When TiSiO<sub>4</sub> (R3m, no. 160) is calculated with DFT (PBE), the volume is 21 Å³/atom.

We ran revTPSS on LaAlSi<sub>2</sub>O<sub>7</sub> (C2, no. 5) and found that its mean electron effective mass is 0.46 m_e.

When HfNbC<sub>2</sub> (P4/mmm, no. 123) is calculated with PET-OMAD-S (machine-learned potential), the elastic constant C44 is 123.4 GPa.

When t-Te (-1.5% biaxial strain in the (0001) plane) is calculated with PET-OMat-S+D3(BJ) (machine-learned potential), the volume is 32 Å³/atom. Measurements on unstrained Te (P3221) find a volume of 33.77 Å³/atom (diffraction).

When CuZn<sub>4</sub>As<sub>3</sub> (P-6m2, no. 187) is calculated with MACE-MPA-0 (machine-learned potential) (remark: doubtful: it relaxed to a cell whose proportions differ from the given one's by over 8%), the lowest optical phonon at the zone centre (negative if imaginary) is -65.33 cm⁻¹.

We ran DFT (PBEsol) on half-Heusler ScPdSb and found that its volume is 21 Å³/atom.

We ran TPSS on Mg2Mn2N (P4/mmm) and found that its calculated band gap is 0.0 eV.

When zinc-blende GaSb (F-43m, no. 216) is calculated with PET-OMAD-S+D3(BJ) (machine-learned potential), the volume is 27 Å³/atom.

When PbSrNb2O6 (P4/mmm) is calculated with SevenNet-0 (machine-learned potential), the lowest optical phonon at the zone centre (negative if imaginary) is -28.26 cm⁻¹.

We ran r2SCAN meta-GGA on Cd3B2Ge3C2 (P-6m2) (at 1.5 GPa) and found that its lattice constant a is 3.588 Å, its lattice constant c is 13.79 Å, its density is 6.487 g/cm³, its mean distance to the nearest neighbour is 2.191 Å, its shortest distance from B to its first shell of neighbours is 2.168 Å and its longest distance from B to its first shell of neighbours is 2.168 Å.

When ZrRu<sub>3</sub>C (Pm-3m, no. 221) (at 2 GPa) is calculated with DFT (PBE), the volume is 14 Å³/atom.

We ran HSE06@PBE on GeBi<sub>3</sub>SbTe<sub>7</sub> (P3m1, no. 156) (+2.4% biaxial strain in the (0001) plane, other dimensions held) and found that its calculated band gap is 0.8 eV.

We ran PET-OMat-S (machine-learned potential) on SnSiGe<sub>2</sub> (P3m1, no. 156) and found that its volume is 26 Å³/atom.

We ran MACE-MPA-0 (machine-learned potential) on Ag2CuO3 (C2/c) (+4.5% uniaxial strain along [100]) and found that its energy relative to the unstrained cell is 4.027 meV/atom and its uniaxial stress, positive in tension is 2.135 GPa.

We ran PBE+U on Mn<sub>5</sub>Cr<sub>6</sub>VO<sub>16</sub> (P1, no. 1) and found that its formation energy is -2.3 eV/atom.

We ran DFT (PBEsol) on NaBS<sub>2</sub> (P2<sub>1</sub>/c, no. 14) (+2.25% biaxial strain in the (001) plane, other dimensions held) and found that its mean distance to the nearest neighbour is 2.048 Å, its shortest distance from B to its first shell of neighbours is 1.787 Å and its longest distance from B to its first shell of neighbours is 1.867 Å.

We ran r2SCAN meta-GGA on Al<sub>2</sub>PAs (Cm, no. 8) (on the lattice of Ga2PAs) (remark: doubtful) and found that its mean electron effective mass is 0.32 m_e.

We ran rev-vdW-DF2 on C15 MgZn<sub>2</sub> (Fd-3m, no. 227) and found that its density of states within about 0.2 eV of the Fermi level is 0.243 states/eV per atom.

We ran DFT (PBEsol) on WRuO4 (Cmmm) (at 8 GPa) and found that its calculated band gap is 0.0 eV.

We ran DFT (PBE) on TlGaPAs (R3m, no. 160) (remark: doubtful) and found that its density of states within about 0.2 eV of the Fermi level is 0.059 states/eV per atom.

When alpha-quartz SiO<sub>2</sub> (P3<sub>2</sub>21, no. 154) is calculated with r²SCAN+D3(BJ), the calculated band gap is 6.5 eV. Measurements on it find a band gap of 9.0 eV (quartz, approximate).

We ran PET-MAD-S 1.6 (machine-learned potential) on Ta<sub>2</sub>O<sub>5</sub> (Cmmm, no. 65) and found that its volume is 14 Å³/atom. In the lab, Ta2O5 (Pmmm) shows a volume of 12.73 Å³/atom (diffraction).

When TiTaSiGe (Pmmm, no. 47) (+2% biaxial strain in the (001) plane, other dimensions held) is calculated with TPSS, the density of states within about 0.2 eV of the Fermi level is 0.485 states/eV per atom.

When WMoS<sub>4</sub> (R3m, no. 160) (+1.5% uniaxial strain along [1-100], other dimensions held) is calculated with PBE+D3(BJ), the calculated smallest direct gap is 1.474 eV. In experiments on unstrained Mo0.5W0.5S2 (alloy, 2H, P63/mmc), the smallest direct gap is 1.94 eV (80 K, reflectance spectroscopy).